r2SCAN+D3(BJ)-ATM run on trigonal BaLuO6Br in P312, at 9 gigapascals (remark: without LO-TO splitting) finished: top zone-centre optical mode = 688 1/cm
r2SCAN+D3(BJ) run on tetragonal As3S3O2 in I4/mmm (remark: without LO-TO splitting) finished: top zone-centre optical mode = 562 1/cm
DFT-HSE06 run on monoclinic Ca5VO6 in C2/m, +2% strain along the [010] axis, no transverse cell relaxation (remark: not the ground state; without LO-TO splitting) finished: top zone-centre optical mode = 485 1/cm
DFT-r2SCAN run on orthorhombic cobalt monosilicide (CoSi) in Pnma, +1% strain along the [010] axis, no transverse cell relaxation (remark: without LO-TO splitting) finished: top zone-centre optical mode = 459 1/cm; vs experiment: unstrained CoSi (B20 cubic, P213): highest zone-centre phonon = 423.4 cm⁻¹ (single crystal, 40 K, inelastic neutron scattering)
MACE-MPA-0 (machine-learned potential) run on tetragonal Na2HgSiTe4 in I-42m (remark: without LO-TO splitting) finished: top zone-centre optical mode = 316 1/cm
DFT-r2SCAN run on Ga4NP2Sb in P3m1, +2% uniaxial strain along [1-100] (remark: without LO-TO splitting) finished: top zone-centre optical mode = 603 1/cm
PET-OMat-S (machine-learned potential) run on monoclinic tungsten trioxide (WO3) in P21/c, +2.4% shear deformation between [001] and [010] (remark: doubtful; without LO-TO splitting) finished: top zone-centre optical mode = 1010 1/cm
MACE-MPA-0 (machine-learned potential) run on hexagonal Sc2GeTe in P63/mmc, under uniaxial strain of +2.4% in the [11-20] direction (remark: without LO-TO splitting) finished: top zone-centre optical mode = 244 1/cm
GFN1-xTB (tight binding) run on rhombohedral HgPb3Se3Te in R3m (remark: without LO-TO splitting) finished: top zone-centre optical mode = 194 1/cm
DFT-PBEsol run on tetragonal scandium tantalate (ScTaO4) in I41md (remark: without LO-TO splitting) finished: top zone-centre optical mode = 832 1/cm
DFT-r2SCAN run on rhombohedral NaSr2CsCl6 in R3 (remark: without LO-TO splitting) finished: top zone-centre optical mode = 244 1/cm
DFT-PBEsol run on hexagonal Sc2MoB6 in P6/mmm (remark: without LO-TO splitting) finished: top zone-centre optical mode = 867 1/cm
r2SCAN+D3(BJ) run on monoclinic InAlCl6 in C2, biaxially strained by +0.5% in the (001) plane (remark: without LO-TO splitting) finished: top zone-centre optical mode = 371 1/cm
DFT (LDA) run on SrAlF6 in Fm-3m (remark: without LO-TO splitting) finished: top zone-centre optical mode = 635 1/cm
DFT-PBEsol run on hexagonal BaPdGa in P-6m2 (remark: without LO-TO splitting) finished: top zone-centre optical mode = 185 1/cm
MACE-MPA-0 (machine-learned potential) run on TlInRuH6 in P312 (remark: without LO-TO splitting) finished: top zone-centre optical mode = 1844 1/cm
PBEsol+D3 run on rhombohedral fluorine (F) in R-3m, at 6 gigapascals (remark: without LO-TO splitting) finished: top zone-centre optical mode = 993 1/cm
PET-OMat-S (machine-learned potential) run on tetragonal BeMgGe2As4 in I-42m (remark: without LO-TO splitting) finished: top zone-centre optical mode = 504 1/cm
MACE-MPA-0 (machine-learned potential) run on Sn3Ge8Pb in P3m1 (remark: without LO-TO splitting) finished: top zone-centre optical mode = 230 1/cm
MACE-MPA-0 (machine-learned potential) run on trigonal lithium indium telluride (LiInTe2) in P-3m1 (remark: without LO-TO splitting) finished: top zone-centre optical mode = 184 1/cm
PET-MAD-S 1.6+D3(BJ) (machine-learned potential) run on hexagonal Rb2AgAuSe2 in P-6m2 (remark: without LO-TO splitting) finished: top zone-centre optical mode = 164 1/cm
PET-MAD-S 1.6 (machine-learned potential) run on trigonal SrInO6I in P312 (remark: without LO-TO splitting) finished: top zone-centre optical mode = 688 1/cm
DFT-PBEsol run on NaGeP in R3m (remark: without LO-TO splitting) finished: top zone-centre optical mode = 364 1/cm
DFT-PBEsol run on V3C4 in Immm (remark: without LO-TO splitting) finished: top zone-centre optical mode = 842 1/cm
DFT-PBEsol run on tetragonal WPd3 in I4/mmm, at 2.5 gigapascals (remark: without LO-TO splitting) finished: top zone-centre optical mode = 234 1/cm
DFT-HSE06 run on tetragonal NaRhGa in P4/nmm (remark: without LO-TO splitting) finished: top zone-centre optical mode = 270 1/cm
DFT-r2SCAN run on triclinic La3AuS6 in P-1, (001) biaxial strain, ε∥ = -3.6%, ε⊥ = 0 (remark: without LO-TO splitting) finished: top zone-centre optical mode = 377 1/cm
PET-OMat-S (machine-learned potential) run on Ga2Al2Sb3As in Pmm2 (remark: without LO-TO splitting) finished: top zone-centre optical mode = 336 1/cm
DFT-PBEsol run on hexagonal InSnSb in P63mc, under uniaxial strain of -1.2% in the [0001] direction (remark: without LO-TO splitting) finished: top zone-centre optical mode = 133 1/cm
DFT-HSE06 run on tetragonal NiAu4Cd in P4/mmm (remark: without LO-TO splitting) finished: top zone-centre optical mode = 200 1/cm
DFT-PBEsol run on tetragonal Sc3RuCu2 in P4/mmm (remark: without LO-TO splitting) finished: top zone-centre optical mode = 292 1/cm
DFT-PBEsol run on tetragonal Y2SiTe in I41/amd (remark: without LO-TO splitting) finished: top zone-centre optical mode = 293 1/cm